Computed values

crystal  space group  theory  atomic volume [Å³ per atom]  experiment
AlCoSr  #129  r²SCAN  23.8  -
In3Gd12PbO24  #148  r²SCAN  15.3  -
Bi8Nb16Ta28Cs  #123  r²SCAN  22.5  -
Cu5S3  P63/mmc  GGA-PBEsol  16.0  -
L12 PtCo3  -  r²SCAN  12.2  -
Cu3AgO4  #65  r²SCAN  11.7  -
SeO2 (selenium dioxide)  #33  vdW-DF-cx  15.6  SeO2 (P42/mbc): volume 14.58 Å³/atom (139 K, diffraction)
ZrCuKS3  #63  r2SCAN+rVV10  21.1  -
Sn4TiGe3O12  #148  r²SCAN  15.6  -
LiAs3O8  #15  r2SCAN+rVV10  9.0  -
CaTe2  #58  r2SCAN+rVV10  36.4  -
ordered Ga2Sn0.875Si0.125O5  #25  r2SCANh  11.6  -
Ba7PbO16  #139  HSE  16.4  -
V2P (divanadium phosphide)  #62  r²SCAN  12.5  -
Sn2Sr2BaO7  #136  r²SCAN  14.6  -
CsNaCa6Ge2As2  P2/m  r²SCAN  33.5  -
BaIrTe2  P4/nmm  GGA-PBEsol  29.1  -
InAg3Na20Ge8Se28  #1  HSEsol  25.4  -
Fe2LaP2  #139  r²SCAN  16.9  -
Ti4MgN5  #71  r²SCAN  9.5  -
Tl2Zn3F8  C2/m  r²SCAN  16.3  -
GaMgIO6  #102  r2SCAN+rVV10  10.4  -
LuBaHO2  #144  r²SCAN  15.7  -
La2NI2  #166  r2SCAN+rVV10  29.6  -